formula  space group  case  theory  remark  result  experimental value
FeCoNi2B4  No. 6  -  revTPSS  -  density of states within about 0.2 eV of the Fermi level 0.426 states/eV per atom  -
TiSnSe2S2  -  ultrathin sheet  PBEsol  -  density of states within about 0.2 eV of the Fermi level 0.221 states/eV per atom  -
TaZrN2  No. 156  -  optB88-vdW  -  density of states within about 0.2 eV of the Fermi level 0.734 states/eV per atom; mean Fermi velocity 2.842 10⁵ m/s  -
CoCuIn2  No. 123  -  LAK  not the ground state  density of states within about 0.2 eV of the Fermi level 0.386 states/eV per atom; mean Fermi velocity 5.974 10⁵ m/s; spin polarisation near the Fermi level -45.94 %; largest spin moment on one atom 1.259 μB  -
Pb (lead)  No. 229  -  rVV10  -  density of states within about 0.2 eV of the Fermi level 0.623 states/eV per atom; mean Fermi velocity 12.35 10⁵ m/s  -
calcite-type vanadium borate  -  -  PBE  -  density of states within about 0.2 eV of the Fermi level 0.346 states/eV per atom; spin polarisation near the Fermi level 100 %; largest spin moment on one atom 2.180 μB  -
HfSnTe4  No. 115  -  PBEsol  -  density of states within about 0.2 eV of the Fermi level 0.526 states/eV per atom  -
WNbTe4  -  ultrathin sheet, in-plane ε_xx = ε_yy = +1%  LDA  -  density of states within about 0.2 eV of the Fermi level 0.446 states/eV per atom  -
TaCu  No. 123  -  r2SCAN  -  density of states within about 0.2 eV of the Fermi level 0.846 states/eV per atom; mean Fermi velocity 5.035 10⁵ m/s; shear modulus (Hill average) 56.11 GPa; Young's modulus (Hill average) 153.2 GPa; elastic constant C11 246.2 GPa; elastic constant C12 177.2 GPa  -
RuBr3 (ruthenium(III) bromide)  No. 193  -  optB88-vdW  -  density of states within about 0.2 eV of the Fermi level 0.733 states/eV per atom  -
La2FeAlO6  R-3  -  PBEsol  doubtful  density of states within about 0.2 eV of the Fermi level 0.502 states/eV per atom; spin polarisation near the Fermi level -100 %  -
Ag3Cu3Sn2  No. 6  under biaxial strain of +1% in the (100) plane  PBEsol  -  density of states within about 0.2 eV of the Fermi level 0.276 states/eV per atom; energy relative to the unstrained cell 1.227 meV/atom; mean in-plane stress, positive in tension 1.240 GPa  -
Ge3C  P-4m2  +2.4% biaxial strain in the (110) plane  GFN1-xTB (tight binding)  -  density of states within about 0.2 eV of the Fermi level 0.027 states/eV per atom; energy relative to the unstrained cell 9.855 meV/atom; mean in-plane stress, positive in tension 3.453 GPa  -
EuPd2Sn2  No. 129  under biaxial strain of -0.75% in the (100) plane  PBEsol  doubtful  density of states within about 0.2 eV of the Fermi level 1.031 states/eV per atom; spin polarisation near the Fermi level 55.72 %  -
A15 Nb3Sn  Pm-3n  at 6 GPa  r2SCAN  -  density of states within about 0.2 eV of the Fermi level 1.360 states/eV per atom  -
MnFe2PtGe2  No. 156  -  r2SCAN+rVV10  -  density of states within about 0.2 eV of the Fermi level 0.448 states/eV per atom; spin polarisation near the Fermi level -31.12 %; largest spin moment on one atom 3.512 μB  -
CaIn  No. 221  -1% [111] uniaxial strain  r2SCAN  -  density of states within about 0.2 eV of the Fermi level 0.442 states/eV per atom; mean Fermi velocity 9.588 10⁵ m/s; energy relative to the unstrained cell 0.824 meV/atom; uniaxial stress, positive in tension -0.900 GPa  -
GeBi2SeTe3  R3m  -  r2SCAN+rVV10  doubtful  density of states within about 0.2 eV of the Fermi level 0.168 states/eV per atom  -
HfNb2CN2  P-3m1  -  WC  -  density of states within about 0.2 eV of the Fermi level 0.361 states/eV per atom  -
La2PtSi6  No. 38  -  PBEsol  -  density of states within about 0.2 eV of the Fermi level 0.365 states/eV per atom  -
Pt3PdGe2Si2  No. 6  -  r2SCAN+rVV10  -  density of states within about 0.2 eV of the Fermi level 0.247 states/eV per atom  -
Mn3AsC  No. 221  -  revTPSS  not the ground state  density of states within about 0.2 eV of the Fermi level 0.812 states/eV per atom; spin polarisation near the Fermi level 26.58 %; largest spin moment on one atom 0.997 μB  -
Ba2CuS3  No. 174  -  PBEsol  -  density of states within about 0.2 eV of the Fermi level 0.693 states/eV per atom; spin polarisation near the Fermi level -33.76 %; largest spin moment on one atom 0.317 μB  -
GdYSi4  No. 119  -  LDA  -  density of states within about 0.2 eV of the Fermi level 0.499 states/eV per atom; spin polarisation near the Fermi level -18.25 %; largest spin moment on one atom 6.830 μB  -
HfV3N4  No. 166  -  PW91  -  density of states within about 0.2 eV of the Fermi level 0.700 states/eV per atom  -
Ti4TaC2N3  No. 160  -  r2SCAN  -  density of states within about 0.2 eV of the Fermi level 0.369 states/eV per atom  -
half-Heusler PdMnSb  -  -  PBE  -  density of states within about 0.2 eV of the Fermi level 0.282 states/eV per atom; mean Fermi velocity 8.007 10⁵ m/s; spin polarisation near the Fermi level 52.10 %; largest spin moment on one atom 4.116 μB  ordered moment = 3.95 μB (for Mn, XMCD sum rules)
Cu3AsP2Cl2  Fmm2  at 3 GPa  PBE  -  density of states within about 0.2 eV of the Fermi level 0.363 states/eV per atom  -
Ni3Ag2CuSn2  No. 6  +1.5% biaxial strain parallel to (010), zero out-of-plane strain  RPBE  -  density of states within about 0.2 eV of the Fermi level 0.509 states/eV per atom  -
Co2CuPtAl4  No. 1  +1.6% [001] uniaxial strain  LAK  -  density of states within about 0.2 eV of the Fermi level 0.620 states/eV per atom  -
rock-salt indium antimonide  No. 225  under biaxial strain of +1% in the (001) plane  LDA  -  density of states within about 0.2 eV of the Fermi level 0.599 states/eV per atom; mean Fermi velocity 10.37 10⁵ m/s; energy relative to the unstrained cell 1.655 meV/atom; mean in-plane stress, positive in tension 1.289 GPa  -
Au2Sb  No. 227  -  WC  -  density of states within about 0.2 eV of the Fermi level 0.271 states/eV per atom  -